Calculated properties

compound, symmetry, case, method, remark, "calculated direct gap E_g,dir [eV]", observed
CsAlSeTe, Fmmm, +1.5% uniaxial strain along [010], DFT-PBE, -, 2.288, -
fluorite CaF2, -, -, GW (G0W0@LDA), -, 11.04, smallest direct gap = 12.1 eV (far-UV reflectance)
MoWSe4, P-6m2, +1.2% (0001) biaxial strain, r2SCANh, -, 1.808, "unstrained MoWSe4 (alloy, P63/mmc): smallest direct gap = 1.56 eV (optical absorption at room temperature)"
ZnCl2, Pnnm, -, DFT (LDA), -, 3.299, -
CdMgSe2, R3m, using the MgCdS2 cell parameters, PBE+D3(BJ), -, 1.605, -
Bi5Sb3Se12, Pm, -, PBE+D3(BJ), -, 0.898, -
BiSbGa2Te6, -, "isolated sheet, biaxial in-plane strain ε = +3%", WC, -, 0.599, -
Ga2CdS4, Fd-3m, -1.2% [001] uniaxial strain, DFT (r2SCAN), -, 2.082, "unstrained Ga2CdS4 (thiogallate, I-4): smallest direct gap = 3.25 eV (300 K, forbidden transition, optical)"
elpasolite LaLiCs2I6, -, -, DFT (r2SCAN), -, 3.467, -
Ti2ZrBa3O9, P4mm, +1% [001] uniaxial strain, PBE0, -, 4.241, -
SnS2, -, sheet, rev-vdW-DF2, -, 1.736, -
GeSi3O8, Cmmm, sheared by +3.38% between the [010] and [001] axes, GW (G0W0@PBE), -, 6.603, -
Al3P2As, P3m1, sheared by +2.25% between the [1-100] and [11-20] axes, DFT-PBEsol, -, 2.245, -
ZrHfO4, P21, -, HSE06@PBE, -, 5.696, -
NaCl, P63/mmc, -, hybrid DFT (HSE06), -, 6.055, NaCl (Fm-3m): band gap = 8.6 eV (298 K)
FePS3, C2/m, -2.4% (001) biaxial strain, rev-vdW-DF2, not the ground state; doubtful: the gap is so narrow that the bands may be crossed or inverted, 0.167, -
Cd2SSe, R3m, -, PBE+D3(BJ), -, 0.698, -
SnSiO4, P21, at 6 GPa, HSE06@PBE, -, 4.336, -
half-Heusler PtYSb, -, -1% (001) biaxial strain, DFT-PBE, doubtful: the gap is so narrow that the bands may be crossed or inverted, 0.144, unstrained PtYSb (F-43m): band gap = 0.16 eV (high-temperature resistivity)
GaAl7N4P4, Pm, at 2 GPa, mBJ, -, 0.431, -
ZrTi3O8, P-4m2, using the Hf3ZrO8 cell parameters, GW (G0W0@PBE), -, 3.339, -
rhombohedral AlLaO3, -, +1% [0001] uniaxial strain, DFT-PBE, -, 4.112, "unstrained AlLaO3 (R-3c): band gap = 5.6 eV (single crystal, optical measurement)"
Zn3S2Se, C222, "+2.4% [010] uniaxial strain, lateral dimensions fixed", DFT-PBE, -, 0.878, -
α-SnBaP2O8, -, -, LAK, -, 4.987, "optical gap = 3.65 eV (UV absorption edge, UV-Vis absorption)"